Pb4 Se4 Sn1 Te1 (Cm), (010) face, film 6.5 angstroms in thickness; DFT-HSE06; computed smallest valence-to-conduction band gap at the same k-point: 1.090 eV; vs measured: bulk Pb4 Se4 Sn1 Te1 (alloy, Fm-3m): band gap = 0.14 eV (300 K, handbook value)
Ag2 S1 Sc2 Se7 Ti2 (Cm); TM (remark: doubtful: it includes the strain energy of another functional's geometry); ΔE$_f$: -1.10 eV atom⁻¹
WMoCr (P4/nmm), (100) surface, 4.6 Å film; mBEEF; computed energy gap: 0.00 eV
Ca4 Li1 Sc3 (Cmmm); DFT-r2SCAN; K$_0$: 25 GPa